antifluorite Na₂Se (110), slab thickness = 9.7 Å / PBE / calculated direct gap E_g,dir: 2.075 eV
SnGeSi₄ in Imm2 / PBE / calculated direct gap E_g,dir: 0.338 eV
AlInO₃ in P6₃/mmc / PBEsol / calculated direct gap E_g,dir: 2.611 eV
Bi₃Al₂Ga (010) in Imm2, slab thickness = 20.2 Å / PBEsol (remark: doubtful: the gap is so narrow that the bands may be crossed or inverted) / calculated direct gap E_g,dir: 0.091 eV
ordered Sn₀.₅Ge₀.₅O₂ (010) in Cmmm, slab thickness = 6.6 Å / r²SCAN / calculated direct gap E_g,dir: 1.821 eV
rock-salt MgSe in Fm-3m, (001) surface, 5.4 Å film / r²SCAN / calculated direct gap E_g,dir: 3.282 eV [lab value: bulk MgSe (zinc blende, F-43m): band gap 4.05 eV (300 K)]
GeSi₂N₄ (010) in P2₁/m, slab thickness = 4.5 Å / HSE06@PBE / calculated direct gap E_g,dir: 2.026 eV
BN in Fmm2, sheet, 2 layers / PBE / calculated direct gap E_g,dir: 4.352 eV [lab value: BN (hexagonal (layered), P63/mmc): smallest direct gap 6.42 eV (film, 300 K, photocurrent excitation spectroscopy)]
Na3As-type Na₃Sb / HSE06@PBE / calculated direct gap E_g,dir: 1.019 eV [lab value: band gap 1.1 eV (hexagonal, Na3As type, n-type)]
YScN2 in C2/m, (010) surface, 5.0 Å film / PBE / calculated direct gap E_g,dir: 0.383 eV
wurtzite CdS in P63mc / PBE+D3 / calculated direct gap E_g,dir: 1.095 eV [lab value: band gap 2.4 eV (bulk)]
GaIn₂P₂As (010) in Imm2, slab thickness = 18.4 Å / rev-vdW-DF2 / calculated direct gap E_g,dir: 0.644 eV
AgCu3O2, (0001) film, about 12 Å thick (on the ordered crystal's own axes) / HSEsol / calculated direct gap E_g,dir: 2.080 eV
AlBAs₂ (112̄0) in R3m, slab thickness = 16.4 Å / LDA / calculated direct gap E_g,dir: 0.631 eV
Sn₂GeSeTe₂ in P3m1 / SCAN / calculated direct gap E_g,dir: 0.220 eV
ordered Cd₀.₅Zn₀.₅Te (112̄0) in P3m1, slab thickness = 8.8 Å / HSE06@PBE / calculated direct gap E_g,dir: 2.495 eV
SnGeS4 in P2/m, sheet, 2 layers / PBE0@PBE / calculated direct gap E_g,dir: 2.572 eV
AgLaO₂ (112̄0) in R3̄m, slab thickness = 5.8 Å / HSE06@PBE / calculated direct gap E_g,dir: 3.641 eV
ordered CdSe₀.₅S₀.₅ in Pmn2₁ / RPBE / calculated direct gap E_g,dir: 0.869 eV
rock-salt PbSe in Fm-3m, (110) surface, 13.1 Å film / PBE / calculated direct gap E_g,dir: 0.966 eV [lab value: bulk PbSe (rocksalt, Fm-3m): smallest direct gap 0.29 eV (300 K)]
ordered ZnSe₀.₅Te₀.₅ (112̄0) in P3m1, slab thickness = 6.1 Å / WC / calculated direct gap E_g,dir: 2.223 eV [lab value: bulk ZnSe0.5Te0.5 (alloy, F-43m): band gap 2.3 eV]
VAlO₄ (100) in I4̄m2, slab thickness = 5.5 Å / PBE / calculated direct gap E_g,dir: 0.846 eV
akimotoite (MgSiO₃) / PBE0@PBE / calculated direct gap E_g,dir: 8.482 eV [lab value: MgSiO3 (enstatite, Pbca): band gap 8.8 eV (300 K, normal-incidence specular reflectance)]
zinc-blende GaN in F-43m, (110) surface, 8.0 Å film / HSE06@PBE / calculated direct gap E_g,dir: 2.641 eV [lab value: bulk GaN (cubic, F-43m): band gap 3.3 eV]
BaNaP (101̄0) in P6̄2m, slab thickness = 13.6 Å / PBEsol / calculated direct gap E_g,dir: 0.618 eV
Sn₂TiSe₆ in C2/m, two-dimensional (2D) nanosheet, thickness 1 layer / r²SCAN (remark: doubtful: the gap is so narrow that the bands may be crossed or inverted) / calculated direct gap E_g,dir: 0.632 eV
CdHgSeTe in P3m1, (11-20) surface, 4.6 Å film / PBE / calculated direct gap E_g,dir: 1.719 eV
In2GaAs3, (11-20) film, about 11 Å thick ({110} on the underlying cubic axes), with P for the outermost As / HSE06@PBE / calculated direct gap E_g,dir: 1.170 eV
Y₂Si₂O₇, thin (110)-oriented layer, thickness of about 11 Å, with substitution of the outermost O by S / HSE06@PBE / calculated direct gap E_g,dir: 5.656 eV
rhombohedral GeTe (112̄0), slab thickness = 4.2 Å / r²SCAN / calculated direct gap E_g,dir: 0.851 eV
cubic K₃Sb in Fm3̄m / PBEsol / calculated direct gap E_g,dir: 0.812 eV [lab value: band gap 1.4 eV (cubic, p-type)]
ordered Mg₀.₅Zn₀.₅I₂ in P2/m, two-dimensional (2D) nanosheet, 2L / HSE06@PBE / calculated direct gap E_g,dir: 3.188 eV